Calculated properties

When strontium hafnium zirconium oxide (Sr₂HfZrO₆) (P4/mbm, No. 127) is calculated with PBEsol, the conduction-band effective mass is 0.67 m₀.

When the (11-20) surface of CoCuSi4 (R-3m) (7.8 Å film) is calculated with PBE, the mean NN distance is 2.325 Å, the film thickness measured between the outermost atomic centers is 6.120 Å and the minimum interatomic distance is 2.260 Å.

When fluorite-type AuGa₂ is calculated with PBEsol, the a is 6.085 Å, the mass density is 9.915 g/cc, the mean NN distance is 2.635 Å and the minimum interatomic distance is 2.635 Å. In experiments on it, a = 6.076 Å.

When a (100)-oriented slab of indium gallium aluminum arsenide (InGaAlAs₃) (~8 Å slab cut parallel to {100} of the tetragonal parent structure, with P occupying the outermost As sites) is calculated with HSE06@PBE, the electron affinity (EA) is 3.86 eV.

When neutral hydrogen in an interstitial position in lead titanium niobium oxide (Pb₂TiNbO₆) (P4/mmm, No. 123) (30-atom simulation cell) is calculated with PBEsol, the max. displacement of host atoms is 0.550 Å.

When the (110) surface of HfTiN2 (P4/mmm) (6.6 Å film) is calculated with PBEsol, the vacuum work function is 2.49 eV.

When Ta2VMoO6 (R3) is calculated with WC, the net magnetization is 0.28 Bohr magnetons per atom.

We ran PBEsol on Al₂CTe (R3m, No. 160) and found that its lowest zone-center optical phonon frequency (negative if imaginary) is 107.5 cm⁻¹.

We ran HSE06 on phosphorus substituting for selenium (site 5 of 5) in cadmium zinc selenide (CdZn₄Se₅) (Cm, No. 8) (1 of 15 replaced) (remark: doubtful) and found that its total spin moment per cell is 0.000 μ_B and its maximum spin magnetic moment on a single atom is 0.000 μ_B.

When Mg₃ZnSi₄N₈ (P1, No. 1) is calculated with PET-OMAD-S (machine-learned potential), the S-wave velocity of the polycrystalline material is 5.403 km s⁻¹ and the Debye temperature from elastic constants is 814.2 K.

When a (100)-oriented slab of hafnium titanium silicide (HfTiSi₂) (slab thickness of about 7 Å, indexed in the ordered cell, Ti atoms nearest the surface replaced with Ta) is calculated with PBEsol, the N(E) within ~0.2 eV of EF is 0.620 states/eV per atom.

When a 2D sheet of WSSe (C2/m, No. 12) (2-layer slab) is calculated with HSE06@PBE, the electron affinity (EA) is 3.50 eV.

When the (111) surface of rubidium platinum iodide (Rb₂PtI₆) (Fm-3m, No. 225) (t_film = 12.9 Å) is calculated with r2SCAN, the electron affinity (EA) is 4.85 eV.

When CuPt-ordered In₂AsSb (R3m, No. 160) is calculated with PBEsol, the a is 4.460 Å, the length of lattice vector c is 21.88 Å, the mass density is 5.633 g/cc, the mean NN distance is 2.686 Å and the minimum interatomic distance is 2.637 Å.

We ran PBE on the (110) surface of CsCl-type ZrRu (t_film = 4.6 Å) (remark: doubtful: it includes the strain energy of another functional's geometry) and found that its specific surface energy is 1.91 J/m2.

We ran LDA on the (110) surface of GeSiO₄ (C222₁, No. 20) (t_film = 15.2 Å) and found that its IP is 8.55 eV.

When phosphorus substituting for selenium (site 3 of 3) in Zn₆S₂Se₃Te (Pm, No. 6) (1 of 6 replaced) is calculated with r2SCAN, the energy of substitution is 1.84 eV.

We ran PBE on indium substituting for tin in SnSiGe₂ (R3m, No. 160) (1 of 7 replaced) and found that its N(E) within ~0.4 eV of EF is 0.125 states/eV per atom.

We ran HSE06@PBE on WMoSe₃Te (C2/m, No. 12) and found that its calculated smallest valence-to-conduction band gap at the same k-point is 1.457 eV.

When cesium potassium lead oxide (CsKPbO₃) (P2₁/m, No. 11) is calculated with PBEsol, the ΔHf is -1.30 eV atom⁻¹.

When a neutral gallium vacancy (next to 1 As and 3 P) in CuPt-ordered Ga₂PAs (R3m, No. 160) (28-atom simulation cell) is calculated with SCAN (remark: doubtful: the moment doesn't fit the electron count, so bands are partly filled on this k-mesh), the total spin moment per cell is 1.653 μ_B and the maximum spin magnetic moment on a single atom is 0.164 μ_B.

When a (110)-oriented slab of indium antimonide (InSb) (t ≈ 14 Å, outermost Sb atoms replaced with P) is calculated with PBEsol+D3(BJ), the IP is 4.63 eV.

When cadmium mercury sulfide (Cd₃HgS₄) (P-43m, No. 215) is calculated with PET-OMAD-S (machine-learned potential), the compression modulus is 60 GPa.

When selenium substituting for tellurium in antifluorite Rb₂Te (1 of 8 replaced) is calculated with PBEsol, the calculated largest eigenvalue gap in the neighborhood of the Fermi level is 1.857 eV and the calculated HOMO-LUMO energy gap ΔEHL is 1.857 eV. As measured, undoped Rb2Te (phase not stated) has a band gap of 3.3 eV.

When antimony substituting for selenium in SnGe₂SeTe₂ (P3m1, No. 156) (1 of 4 replaced) is calculated with LAK (remark: doubtful: it includes the strain energy of another functional's geometry), the energy of substitution is 1.16 eV.

When the (100) surface of cristobalite-type GeO₂ (P4₁2₁2, No. 92) (t_film = 9.9 Å) is calculated with MACE-MPA-0+D3(BJ) (machine-learned potential), the specific surface energy is 0.66 J/m2.

We ran PBEsol on the (010) surface of orthorhombic PtSi (Pnma, No. 62) (t_film = 7.2 Å) and found that its specific surface energy is 1.70 J/m2.

When the (010) surface of In₃Al₂GaP₃As₃ (Cm, No. 8) (t_film = 12.3 Å) is calculated with PBE0@PBE, the electron affinity (EA) is 3.53 eV.

We ran PBE on P substituting for As in thortveitite-type Mg2As2O7 (C2/m) (1 in 6) and found that its a is 6.580 Å, its unit-cell edge length b is 8.617 Å, its length of lattice vector c is 4.792 Å, its average of the 4 shortest interatomic distances from the doping site is 1.557 Å and its relative change in volume per atom is -2.123 %.

When Cu₄BiAs₃S₄ (Pm, No. 6) is calculated with PET-MAD-S 1.6 (machine-learned potential), the ΔHf is -0.23 eV atom⁻¹.

We ran LDA on Al substituting for Sn (12-fold site) in Ca3Rh4Sn13 (Pm-3n) (1 in 26) and found that its N(E) within ~0.4 eV of EF is 0.385 states/eV per atom.

We ran HSE06@PBE on the (0001) surface of corundum-type In₂O₃ (R-3c, No. 167) (t_film = 9.8 Å) and found that its calculated smallest valence-to-conduction band gap at the same k-point is 2.798 eV. Experiment gives bulk In2O3 (cubic bixbyite, Ia-3) a band gap of 2.7 eV (single crystal, photoemission).